Computed values

SrCo₄B₄ in P4₂/n, no. 86 | DFT-r2SCAN | net moment 0.22 μB/atom
CsAl3(Se2O5)3(SeO3)2 in P-62c | r2SCAN+rVV10 | energy of formation -1.50 eV/atom
FeCoSi(001) slab in Pnma, no. 62 | DFT-r2SCAN | work function 4.82 eV
ZrCoSi(112) slab in Pnma, no. 62 | DFT-r2SCAN | surface energy 2.20 J/m2
CuVAs₂S₆ in P1, no. 1 | r2SCAN+rVV10 | shear modulus 28 GPa | Young's modulus 69 GPa
La₂IrB₁₀ in Pbam, no. 55 | DFT-r2SCAN | net moment 0.00 μB/atom
Ba₄Mo₃O₁₀ in I4/mmm, no. 139 | DFT-r2SCAN | largest atomic moment 0.90 μB | magnetisation 0.00 T | size of the spin polarisation at Fermi level 0.00 %
Ba₄Nb₂O₉ in P321, no. 150 | DFT-r2SCAN | energy of formation -3.17 eV/atom
dolomite-type BaTi(BO₃)₂(101̄4) slab | DFT-r2SCAN | ionization energy 6.17 eV
Sb3Te2S in P-3m1 | rev-vdW-DF2 | theoretical band gap 0.00 eV
Ag2MgSnSe4 in I-42m | r2SCAN+rVV10 | energy of formation -0.55 eV/atom
SnVO₄ in P1̄, no. 2 | r2SCAN+U | bulk modulus 212 GPa
K₂HgSnSe₄ in I4̄2m, no. 121 | DFT-HSE06 | theoretical least direct gap 2.44 eV | theoretical band gap with spin-orbit coupling 2.30 eV; vs measured: K2HgSnSe4 (tetragonal): band gap = 2.01 eV
Hf₃TaGa₂ in Fmm2, no. 42 | DFT-r2SCAN | shear modulus 88.7 GPa | Young's modulus 221 GPa
YIn₂Sn in P4/mmm, no. 123 | r2SCAN+rVV10 | density 7.36 g/cm³ | energy above competing phases 9 meV/atom | cohesive energy 3.81 eV/atom | states at Fermi level 0.45 per eV per atom
Ti2GaC MAX phase in P63/mmc | DFT-r2SCAN | bulk modulus 151 GPa
SiAs₄Se₈ in F4̄3m, no. 216 | diffusion Monte Carlo on cohesion (with LDA's fixed nodes) | cohesive energy by diffusion Monte Carlo 2.91 eV per atom
CsNa₃P₄O₁₂·4H₂O in Imm2, no. 44 | DFT-HSE06 | theoretical band gap 7.13 eV
Co₂NbGa in Fm3̄m, no. 225 | DFT-r2SCAN | energy of formation -0.34 eV/atom
Mg₂CdZn₂Te₅(101) slab in I4̄m2, no. 119 | r2SCAN+rVV10 | surface energy 0.49 J/m2
CuZn₃InS₅ in P1, no. 1 | DFT-r2SCAN | bulk modulus 76 GPa
La2Ni in C2/m | DFT-r2SCAN (remark: the magnetic order is undecided) | net moment 0.14 μB/atom
Nd₂Pt₂O₇ in Fd3̄m, no. 227 | DFT-r2SCAN | volume 12.9 Å³/atom; vs measured: volume = 12.80 Å³/atom (diffraction)
Rb₂GeS₃ in C2/m, no. 12, light: sun, lifetime: 1, gap: HSE06, bands: semilocal, electron mobility: 11, hole mobility: 7.3, shift: -0.09 | HSE06, with r2SCAN's spin-orbit correction and a shift set by hand (remark: with an input set by hand) | theoretical band gap in the cell 3.30 eV
YCoW₂O₈ in P2, no. 3 | r2SCAN+U | volume 11.9 Å³/atom
HfTi3As2 in I4mm | r2SCAN+DMFT at 600 K with a fixed double counting | magnetic ions' share of the states at the poorer edge of the gap by DMFT, taken as 0 if there is no gap or a wide band sets it 0.00 %
cristobalite-like BPO₄ | DFT-HSE06 | theoretical least direct gap 9.76 eV
LiFe₈O₁₂ in P1, no. 1 | r2SCAN+U | bulk modulus 176 GPa
Hf6RuGa2 in P-62m, (10-10) surface | DFT-r2SCAN | surface energy 1.92 J/m2
FeNiPt₆(113) slab in P4/mmm, no. 123 | DFT-r2SCAN | work function 5.03 eV
Ca₃Sn₂O₇ in Cmc2₁, no. 36 | r2SCANh | theoretical least direct gap 4.46 eV | density 5.03 g/cm³ | energy above competing phases 24 meV/atom
AgMg₂AlS₄ in I4̄2m, no. 121 | DFT-r2SCAN | density 2.94 g/cm³ | energy above competing phases 9 meV/atom | cohesive energy 4.00 eV/atom